First-principles data

Compound & Symmetry & System & Method & Remark & Result & measured \\
\hline
Ga2NAs & Pm, monoclinic & - & r2SCAN+D3(BJ) & - & density of states within about 0.4 eV of the Fermi level 0.078 states/eV per atom & - \\
MgYPd4Sn2 & R-3m & (11-20) surface, 6.9 Å film & PBEsol & doubtful & density of states within about 0.2 eV of the Fermi level 0.502 states/eV per atom & - \\
LaNiP & P6_3/mmc, hexagonal & O_P center, substituted fraction x = 1/12 & BEEF-vdW & - & substitution energy -0.13 eV & - \\
Hf4C3 & R-3m, rhombohedral & - & r2SCAN+SOC & doubtful: it includes the strain energy of another functional's geometry & formation energy -1.00 eV per atom & - \\
NbNiTe5 & Cmcm & sheet, 1 layer & rVV10 & - & density of states within about 0.2 eV of the Fermi level 0.342 states/eV per atom & - \\
YScAg4 & P4/mmm, tetragonal & - & PBEsol & - & elastic constant C33 162.4 GPa; elastic constant C44 47.01 GPa; Poisson's ratio (Hill average) 0.315 & - \\
β-BeO & - & Fe_Be center, substituted fraction x = 1/16 & r2SCAN & - & substitution energy 4.95 eV & - \\
Ta3NbTi2C6 & P3m1, trigonal & V_Ti⁰ center (site 1 of 2), 48-atom cell, chemical potentials of the pure elements & PBEsol & - & formation energy 6.95 eV & - \\
Co3PtCu3 & R3m, rhombohedral & - & AM05 & doubtful: it includes the strain energy of another functional's geometry & formation energy 0.16 eV per atom & - \\
Sn2Ge11Si3 & Pm, monoclinic & - & r2SCAN & - & formation energy 0.05 eV per atom & - \\
YTaN2O & Pmc21 & (110) surface, 12.5 Å film & HSEsol & - & calculated band gap 3.46 eV & bulk YTaN2O (alloy, Pnma): band gap = 2.1 eV (diffuse reflectance) \\
Ta5Mo & P4/mmm & - & v2-sregTM & - & density of states within about 0.2 eV of the Fermi level 1.152 states/eV per atom & - \\
Mg3Zn8Sn & P3m1, trigonal & H_i⁰ center, 36-atom cell, chemical potentials of the pure elements & vdW-DF2 & doubtful: it includes the strain energy of another functional's geometry & formation energy 0.94 eV & - \\
Zr5RuCo4 & P4/mmm & (110) surface, 4.5 Å film & PBEsol+DMFT & - & largest lasting moment of a d shell in the paramagnet 0.168 μB; largest instantaneous moment of a d shell 1.502 μB; mass enhancement of the quasiparticles 1.186 & - \\
YZr2Ni9 & R-3m, rhombohedral & - & SevenNet-l3i5 (machine-learned potential) & - & bulk modulus 170 GPa & - \\
K2Mg2AsBi & P4mm, tetragonal & - & PET-OMat-S (machine-learned potential) & - & elastic constant C44 11.43 GPa; Poisson's ratio (Hill average) 0.229; longitudinal speed of sound in a polycrystal 3.352 km/s; transverse speed of sound in a polycrystal 1.987 km/s; elastic Debye temperature 208.4 K & - \\